| Crystal | Space group | System | Functional | Remark | Result | experiment |
|---|---|---|---|---|---|---|
| Mo2SiP | P-6m2 | - | GGA-PBEsol | - | near-Fermi-level density of states (DOS, window half-width ≈ 0.2 eV) 0.444 states/eV per atom; mean carrier speed at the Fermi energy 4.441 10⁵ m/s; Voigt–Reuss–Hill shear modulus 131.1 GPa; Hill-averaged Young's modulus 329.2 GPa; C11 328.1 GPa; C12 125.3 GPa | - |
| TiSe2 | I41/amd | - | revTPSS | doubtful | near-Fermi-level density of states (DOS, window half-width ≈ 0.2 eV) 0.373 states/eV per atom | - |
| GaAl2PN4 | I-42m | on the lattice of GaAl2BN4 | GGA-PBEsol | - | near-Fermi-level density of states (DOS, window half-width ≈ 0.2 eV) 0.293 states/eV per atom | - |
| Nb | - | +1.5% biaxial strain in the (001) plane, other dimensions held | GGA-PBE | - | near-Fermi-level density of states (DOS, window half-width ≈ 0.2 eV) 1.546 states/eV per atom; mean carrier speed at the Fermi energy 5.489 10⁵ m/s; free-carrier plasma energy averaged over all directions 9.109 eV; basal-plane Drude plasma energy ħω_p 9.063 eV; free-carrier plasma energy in the c direction 9.200 eV; ρ × λ (directional average) 3.930 10⁻¹⁶ Ω m² | unstrained Nb (Im-3m): plasma energy = 7.91 eV (from infrared Drude fit, optical), plasma energy = 7.21 eV (from infrared Drude fit, optical), product of resistivity and mean free path = 3.7 10⁻¹⁶ Ω m² (the empirical constant of Goodman and Kuhn) |
| InGaAsSb | P4mm | - | r²SCAN | - | near-Fermi-level density of states (DOS, window half-width ≈ 0.2 eV) 0.337 states/eV per atom; mean carrier speed at the Fermi energy 8.551 10⁵ m/s | - |
| Sn3Si5 | P-4m2 | on the lattice of Ge3Si5 | DFT-LDA | - | near-Fermi-level density of states (DOS, window half-width ≈ 0.2 eV) 0.045 states/eV per atom | - |
| Ni2Si | I4/mmm | on the lattice of Pt2Si | r²SCAN | - | near-Fermi-level density of states (DOS, window half-width ≈ 0.2 eV) 0.618 states/eV per atom; mean carrier speed at the Fermi energy 4.884 10⁵ m/s; maximum local spin moment 0.000 μ_B | - |
| VB | Cmcm | on the lattice of NiB | GGA-PBE | - | near-Fermi-level density of states (DOS, window half-width ≈ 0.2 eV) 0.257 states/eV per atom; mean carrier speed at the Fermi energy 3.698 10⁵ m/s | - |
| VTaN2 | Imm2 | on the lattice of VWN2 | GGA-PBEsol | doubtful | near-Fermi-level density of states (DOS, window half-width ≈ 0.2 eV) 0.092 states/eV per atom | - |
| NaCl-type LaS | - | -2% biaxial strain in the (001) plane | GGA-PBEsol | - | near-Fermi-level density of states (DOS, window half-width ≈ 0.2 eV) 0.532 states/eV per atom; mean carrier speed at the Fermi energy 7.284 10⁵ m/s; free-carrier plasma energy averaged over all directions 6.016 eV; basal-plane Drude plasma energy ħω_p 6.097 eV; free-carrier plasma energy in the c direction 5.853 eV; ρ × λ (directional average) 10.83 10⁻¹⁶ Ω m² | - |
| Nb3TaN4 | P-6m2 | on the lattice of Nb3VN4 | r²SCAN | - | near-Fermi-level density of states (DOS, window half-width ≈ 0.2 eV) 0.162 states/eV per atom | - |
| Ti2VC2N | I4mm | - | GGA-PBEsol | - | near-Fermi-level density of states (DOS, window half-width ≈ 0.2 eV) 0.423 states/eV per atom; Voigt–Reuss–Hill shear modulus 211.6 GPa; Hill-averaged Young's modulus 512.7 GPa; C11 579.7 GPa; C12 189.6 GPa; C13 137.6 GPa | - |
| B2 TiRu | - | - | r²SCAN | - | near-Fermi-level density of states (DOS, window half-width ≈ 0.2 eV) 0.240 states/eV per atom; mean carrier speed at the Fermi energy 6.698 10⁵ m/s; free-carrier plasma energy averaged over all directions 4.712 eV; ρ × λ (directional average) 16.52 10⁻¹⁶ Ω m² | - |
| rock-salt TiC | Fm-3m | -1.5% uniaxial strain along [111], other dimensions held | GGA-PBE | - | near-Fermi-level density of states (DOS, window half-width ≈ 0.2 eV) 0.150 states/eV per atom; free-carrier plasma energy averaged over all directions 3.612 eV; basal-plane Drude plasma energy ħω_p 3.529 eV; free-carrier plasma energy in the c direction 3.772 eV; ρ × λ (directional average) 23.50 10⁻¹⁶ Ω m²; resistivity–mean free path product in the basal plane 25.10 10⁻¹⁶ Ω m² | - |
| TaTiC | P3m1 | - | TPSS | - | near-Fermi-level density of states (DOS, window half-width ≈ 0.2 eV) 0.963 states/eV per atom; mean carrier speed at the Fermi energy 2.711 10⁵ m/s | - |
| α-Ta2C | P-3m1 | -3.6% biaxial strain in the (0001) plane, other dimensions held | WC | - | near-Fermi-level density of states (DOS, window half-width ≈ 0.2 eV) 0.228 states/eV per atom | - |
| NbW3 | Pm-3m | on the lattice of NbIr3 | DFT-LDA | - | near-Fermi-level density of states (DOS, window half-width ≈ 0.2 eV) 1.236 states/eV per atom; mean carrier speed at the Fermi energy 4.226 10⁵ m/s | - |
| HfMoCO | P3m1 | - | GGA-PBEsol | - | near-Fermi-level density of states (DOS, window half-width ≈ 0.2 eV) 0.377 states/eV per atom; mean carrier speed at the Fermi energy 2.402 10⁵ m/s; Voigt–Reuss–Hill shear modulus 127.3 GPa; Hill-averaged Young's modulus 329.2 GPa; C11 445.7 GPa; C12 182.9 GPa | - |
| L12 PtCu3 | - | at 9 GPa | GGA-PBEsol | doubtful | near-Fermi-level density of states (DOS, window half-width ≈ 0.2 eV) 0.475 states/eV per atom; mean carrier speed at the Fermi energy 5.098 10⁵ m/s | - |
| Al | - | - | GGA-PBE | - | near-Fermi-level density of states (DOS, window half-width ≈ 0.2 eV) 0.390 states/eV per atom; mean carrier speed at the Fermi energy 14.97 10⁵ m/s; free-carrier plasma energy averaged over all directions 12.43 eV; ρ × λ (directional average) 5.061 10⁻¹⁶ Ω m² | plasma energy = 14.8 eV, product of resistivity and mean free path = 7.6 10⁻¹⁶ Ω m² (single crystal, by Fuchs' model, residual resistivity against thickness) |
| TiNbB | P3m1 | - | vdW-DF-cx | - | near-Fermi-level density of states (DOS, window half-width ≈ 0.2 eV) 0.727 states/eV per atom; mean carrier speed at the Fermi energy 2.735 10⁵ m/s | - |
| Ru3Rh | P-6m2 | - | DFT-LDA | - | near-Fermi-level density of states (DOS, window half-width ≈ 0.2 eV) 0.839 states/eV per atom; mean carrier speed at the Fermi energy 5.440 10⁵ m/s | - |
| AuAg2In | P3m1 | - | r²SCAN | - | near-Fermi-level density of states (DOS, window half-width ≈ 0.2 eV) 0.220 states/eV per atom; mean carrier speed at the Fermi energy 11.53 10⁵ m/s; free-carrier plasma energy averaged over all directions 6.928 eV; basal-plane Drude plasma energy ħω_p 6.656 eV; free-carrier plasma energy in the c direction 7.442 eV; ρ × λ (directional average) 13.00 10⁻¹⁶ Ω m² | - |
| WVSi4 | P4/mmm | - | GGA-PBE | - | near-Fermi-level density of states (DOS, window half-width ≈ 0.2 eV) 0.319 states/eV per atom | - |
| B2 MgAg | Pm-3m | +4.5% biaxial strain in the (001) plane, other dimensions held | PBE+D3(BJ) | - | near-Fermi-level density of states (DOS, window half-width ≈ 0.2 eV) 0.288 states/eV per atom; mean carrier speed at the Fermi energy 12.50 10⁵ m/s; free-carrier plasma energy averaged over all directions 8.331 eV; basal-plane Drude plasma energy ħω_p 8.345 eV; free-carrier plasma energy in the c direction 8.301 eV; ρ × λ (directional average) 9.430 10⁻¹⁶ Ω m² | - |
| hcp Hf | - | - | GGA-PBEsol | - | near-Fermi-level density of states (DOS, window half-width ≈ 0.2 eV) 0.797 states/eV per atom; mean carrier speed at the Fermi energy 3.937 10⁵ m/s; free-carrier plasma energy averaged over all directions 4.239 eV; basal-plane Drude plasma energy ħω_p 4.147 eV; free-carrier plasma energy in the c direction 4.418 eV; ρ × λ (directional average) 13.61 10⁻¹⁶ Ω m² | - |
| MoZrN2 | P4/nmm | - | GGA-PBE | - | near-Fermi-level density of states (DOS, window half-width ≈ 0.2 eV) 0.670 states/eV per atom | - |
| fluorite-type PtAl2 | - | - | r²SCAN | - | near-Fermi-level density of states (DOS, window half-width ≈ 0.2 eV) 0.375 states/eV per atom; mean carrier speed at the Fermi energy 10.36 10⁵ m/s; free-carrier plasma energy averaged over all directions 8.152 eV; ρ × λ (directional average) 8.218 10⁻¹⁶ Ω m² | - |
| rock-salt LaTe | Fm-3m | - | GGA-PBE | - | near-Fermi-level density of states (DOS, window half-width ≈ 0.2 eV) 0.702 states/eV per atom; mean carrier speed at the Fermi energy 6.542 10⁵ m/s; Voigt–Reuss–Hill shear modulus 20.20 GPa; Hill-averaged Young's modulus 54.27 GPa; C11 143.5 GPa; C12 14.73 GPa | - |
| rock-salt NbC | Fm-3m | +3% biaxial strain in the (001) plane, other dimensions held | PBEsol+SOC | - | near-Fermi-level density of states (DOS, window half-width ≈ 0.2 eV) 0.384 states/eV per atom; mean carrier speed at the Fermi energy 7.741 10⁵ m/s | - |
| B2 TiOs | Pm-3m | - | r²SCAN | - | near-Fermi-level density of states (DOS, window half-width ≈ 0.2 eV) 0.185 states/eV per atom; free-carrier plasma energy averaged over all directions 4.197 eV; ρ × λ (directional average) 21.96 10⁻¹⁶ Ω m² | - |
| AuAgCd2 | Fm-3m | - | DFT-LDA | - | near-Fermi-level density of states (DOS, window half-width ≈ 0.2 eV) 0.238 states/eV per atom; mean carrier speed at the Fermi energy 14.83 10⁵ m/s; Voigt–Reuss–Hill shear modulus 19.24 GPa; Hill-averaged Young's modulus 54.91 GPa; C11 126.8 GPa; C12 125.3 GPa | - |